Simulation summary

Formula  Symmetry  Case  Theory  Remark  Result  experimental value
Ni3Sn-type AlLa$_3$  P6$_3$/mmc  -  DFT-HSE06  -  cell volume per atom 31.3 Å³ per atom  -
NbS$_3$Te$_3$Zr$_2$  Cm  -  r2SCAN+rVV10+SOC  -  DOS within ~0.2 eV of E$_F$ 0.472 states/eV per atom  -
NaLi3Te2  P-4m2  -  DFT-r2SCAN  -  formation energy -1.17 eV/atom  -
TaRuNiAl  F-43m  -  HISS  -  lowest ω$_{opt}$(Γ) (< 0 if imaginary) 149.2 cm-1  -
CoMnNi$_{10}$  C2/m  -  MACE-MPA-0 (machine-learned potential)  -  lowest ω$_{opt}$(Γ) (< 0 if imaginary) 127.8 cm-1  -
Cu$_2$LaMg  Fm$\bar{3}$m  biaxially strained by +3.6% in the (111) plane, cell otherwise fixed  r2SCAN-L  -  DOS within ~0.2 eV of E$_F$ 0.798 states/eV per atom; mean carrier speed at the Fermi energy 3.932 10⁵ m/s; average in-plane stress (σ$_{xx}$ + σ$_{yy}$)/2 (tensile > 0) 3.384 GPa  -
CsSeTeY  R3m  -  r2SCAN+D3(BJ)-ATM+SOC  -  electron band mass 0.47 m_0  -
Pd  -  -  DFT-r2SCAN  -  cell volume per atom 14.9 Å³ per atom  volume 14.71 Å³/atom (diffraction)
PdV$_2$  Fmmm  -  rev-vdW-DF2  -  formation energy -0.15 eV/atom  -
BHf$_2$Se  P6$_3$/mmc  -  SCAN+rVV10  -  DOS within ~0.2 eV of E$_F$ 0.382 states/eV per atom  -
GaAlIn2Se4  P1  (001) plane strained biaxially by +1.6%, remaining dimensions unchanged  DFT-PBEsol  without LO-TO splitting  highest optical phonon frequency at Γ 365 cm-1  -
Sc2InN3  P-3m1  -1.2% biaxial strain in the (0001) plane  PET-MAD-S 1.6 (machine-learned potential)  -  cell volume per atom 11.5 Å³ per atom  -
As2STeSe  P2/m, no. 10  -  r2SCAN+rVV10  -  mass density 5.388 g/cm3; mean nearest-neighbour (NN) spacing 2.641 Å; cell length a 6.585 Å; b 3.813 Å; unit-cell edge length c 9.728 Å; β angle of the conventional unit cell 101.4 degrees  -
Rb2TiCl6  R-3  on the lattice of Rb2ZrCl6  DFT-r2SCAN  without LO-TO splitting  highest optical phonon frequency at Γ 324 cm-1  -
AlRbSi  P$\bar{6}$m2  in the unit cell of CsAlSi  PET-MAD-S 1.6 (machine-learned potential)  -  lowest ω$_{opt}$(Γ) (< 0 if imaginary) 68.82 cm-1  -
CaGeO  P4/nmm  -  SCAN  -  DOS within ~0.2 eV of E$_F$ 0.202 states/eV per atom  -
InNaSe$_3$Zr  P2$_1$/m  in the unit cell of AgInZrSe$_3$  r2SCAN0  -  calculated band gap 2.04 eV  -
PTa$_2$  P$\bar{6}$2m  -  WC  -  DOS within ~0.2 eV of E$_F$ 0.470 states/eV per atom  -
Ge2Si5C  Amm2  -  r2SCAN+SOC  -  DOS within ~0.4 eV of E$_F$ 0.072 states/eV per atom  -
B$_4$HfTi  P6/mmm  -  DFT-HSE06  -  formation energy -1.11 eV/atom  -
Ba$_2$Mg$_2$OSb$_2$  P6$_3$/mmc  -  DFT-r2SCAN  -  harmonic mean of the directional hole effective masses 0.282 m_0  -
Co$_2$MgMn  P4/mmm  -  PET-OMat-S (machine-learned potential)  -  G$_{VRH}$ 75.93 GPa; E$_{VRH}$ 190.5 GPa; c$_{11}$ 221.6 GPa; c$_{12}$ 109.9 GPa; c$_{13}$ 87.62 GPa; c$_{33}$ 169.1 GPa  -
Mg3ZnSi2  Pn-3m  -  BEEF-vdW  -  cell volume per atom 20.4 Å³ per atom  -
MoSe$_2$Te$_2$W  P$\bar{6}$m2  -  rVV10  -  calculated min. direct gap 0.684 eV  -
PbSnSeTe  R3m  -  DFT-PBEsol  -  cell volume per atom 29.7 Å³ per atom  -
BaIrZr  P4/nmm  -  DFT-r2SCAN  -  cell volume per atom 28.4 Å³ per atom  -
Cu$_2$InSiSr$_2$  P4mm  -  DFT-HSE06  -  DOS within ~0.2 eV of E$_F$ 0.358 states/eV per atom  -
C$_3$GaGe$_3$N  Pm  -  DFT-PBEsol  -  cell volume per atom 11.8 Å³ per atom  -
As$_5$In$_7$P$_2$  R3m  -  DFT-r2SCAN  -  lowest ω$_{opt}$(Γ) (< 0 if imaginary) 26.45 cm-1; Tr(κ$_L$)/3 at room temperature 24.13 W/mK; κ$_{ph}$(300 K) perpendicular to the c axis 24.74 W/mK; lattice thermal conductivity in the c direction at room temperature 22.90 W/mK; average lattice thermal conductivity of the isotopically pure crystal at room temperature 24.18 W/mK  -
LuTaC2  R-3m  -  DFT-r2SCAN  -  electrical resistivity at 300 K 24.2 μΩ cm  -
AlMg$_2$NaS$_4$  I$\bar{4}$2m  -  MACE-MPA-0 (machine-learned potential)  -  formation energy -1.31 eV/atom  -
Sc2TeS  P63/mmc  -  MACE-MPA-0 (machine-learned potential)  -  G$_{VRH}$ 50.84 GPa; E$_{VRH}$ 124.7 GPa; c$_{11}$ 131.0 GPa; c$_{12}$ 42.72 GPa; c$_{13}$ 50.07 GPa; c$_{33}$ 136.9 GPa  -